Q: What does r2SCAN+U+rVV10 give for F8SnTi (P21)?
A: The formation enthalpy is -3.07 eV atom⁻¹.

Task: estimate the DFT-r2SCAN result for Pb3Pd5 (P2/c).
Answer: formation enthalpy -0.28 eV atom⁻¹

Q: What does r2SCAN+rVV10 give for O8W2Zr (P213)?
A: The formation enthalpy is -2.65 eV atom⁻¹.

Q: What does r2SCAN+rVV10 give for Ca3F16Mg5 (P21/c)?
A: The formation enthalpy is -3.98 eV atom⁻¹.

Task: estimate the DFT-r2SCAN result for K4Li25 (I-43m).
Answer: formation enthalpy 0.10 eV atom⁻¹

Q: What does DFT-r2SCAN give for AgY (Pm-3m)?
A: The formation enthalpy is -0.32 eV atom⁻¹.
As measured, AgY (Pm-3m) has a formation enthalpy of -53.6 kJ/mol.

Task: estimate the r2SCAN+U result for CaO4V3 (Pmma).
Answer: formation enthalpy -2.37 eV atom⁻¹

Q: What does r2SCAN+rVV10 give for S2Ti (C2/m)?
A: The formation enthalpy is -1.45 eV atom⁻¹.
As measured, S2Ti (A (low-temperature solid), P-3m1) has a formation enthalpy of -407.1 kJ/mol (298 K).

Q: What does DFT-r2SCAN give for NiPt2Te3 (C2/m)?
A: The formation enthalpy is -0.22 eV atom⁻¹.

Task: estimate the DFT-r2SCAN result for Ag31CuO32S8Te8 (R3).
Answer: formation enthalpy -0.75 eV atom⁻¹

Q: What does r2SCAN+rVV10 give for HgI3Rb (Pnma)?
A: The formation enthalpy is -0.89 eV atom⁻¹.

Task: estimate the r2SCANh result for Cu2ZnSnS4 (I-42m).
Answer: formation enthalpy -0.61 eV atom⁻¹
In experiments on Cu2ZnSnS4 (I-4), the formation enthalpy is -468 kJ/mol (at 298 K, by reaction calorimetry from simple sulphides).

Q: What does r2SCAN+rVV10 give for B4ON3F (Pnma)?
A: The formation enthalpy is -1.84 eV atom⁻¹.

Task: estimate the DFT-r2SCAN result for KTiRu2O6 (Cmcm).
Answer: formation enthalpy -1.86 eV atom⁻¹

Q: What does r2SCAN+rVV10 give for Cs6F34NbO2Ta5 (P1)?
A: The formation enthalpy is -3.42 eV atom⁻¹.

Q: What does r2SCAN+rVV10 give for Pb3CdI8 (P3m1)?
A: The formation enthalpy is -0.68 eV atom⁻¹.

Task: estimate the DFT-r2SCAN result for C4HfNb2Sc (P2/m).
Answer: formation enthalpy -0.83 eV atom⁻¹

Q: What does DFT-r2SCAN give for LuV31C31H (C2/m)?
A: The formation enthalpy is -0.53 eV atom⁻¹.

Q: What does DFT-r2SCAN give for B4Hf3Rh (Pmmm)?
A: The formation enthalpy is -1.00 eV atom⁻¹.

Task: estimate the DFT-r2SCAN result for monoclinic Cu2SiS3 (Cc).
Answer: formation enthalpy -0.54 eV atom⁻¹

Task: estimate the DFT-PBEsol result for Sc11Ti8Sb8Te3 (I4/mmm).
Answer: formation enthalpy -0.85 eV atom⁻¹

Task: estimate the r2SCAN+rVV10 result for Al6CsKN4O4 (I-42d).
Answer: formation enthalpy -2.12 eV atom⁻¹

Q: What does r2SCAN+rVV10 give for Be8Cd7PbTe16 (P-4)?
A: The formation enthalpy is -0.43 eV atom⁻¹.

Q: What does DFT-r2SCAN give for BaAu2SnSe4 (C2221)?
A: The formation enthalpy is -0.85 eV atom⁻¹.

Q: What does DFT-HSE06 give for LaNaO6Ti2 (R32)?
A: The formation enthalpy is -3.16 eV atom⁻¹.

Q: What does DFT-r2SCAN give for Ni2Si3Tb (I4/mmm)?
A: The formation enthalpy is -0.72 eV atom⁻¹.

Q: What does DFT-r2SCAN give for SbZr2 (I4/mmm)?
A: The formation enthalpy is -0.74 eV atom⁻¹.

Task: estimate the DFT-r2SCAN result for CNi4 (Pmma).
Answer: formation enthalpy 0.21 eV atom⁻¹

Task: estimate the DFT-r2SCAN result for MoN8O24Sr15Ta8 (P1).
Answer: formation enthalpy -2.65 eV atom⁻¹

Task: estimate the PBE0 result for Li4Sr3Si2N6 (C2/m).
Answer: formation enthalpy -0.89 eV atom⁻¹

Task: estimate the DFT-HSE06 result for HfN2Zn (P3m1).
Answer: formation enthalpy -1.06 eV atom⁻¹

Task: estimate the DFT-r2SCAN result for Tl3PbAl7S13 (R3c).
Answer: formation enthalpy -1.12 eV atom⁻¹